crystal; symmetry; measured; functional; remark; result
BaHo2ZnO5; Pnma; -; PBE+D3; -; formation energy -3.0 eV per atom
osmium digermanide (OsGe2); C2/m; -; PBE0; -; formation energy -0.2 eV per atom
MnP-type IrSi; Pnma; -; r2SCAN0; -; magnetic moment 0.0 μB per atom
gamma-cuprous bromide; F-43m; highest zone-centre phonon 138 cm⁻¹ (single crystal, 80 K, Raman); vdW-DF3-opt2; without LO-TO splitting; highest zone-center phonon 133 cm⁻¹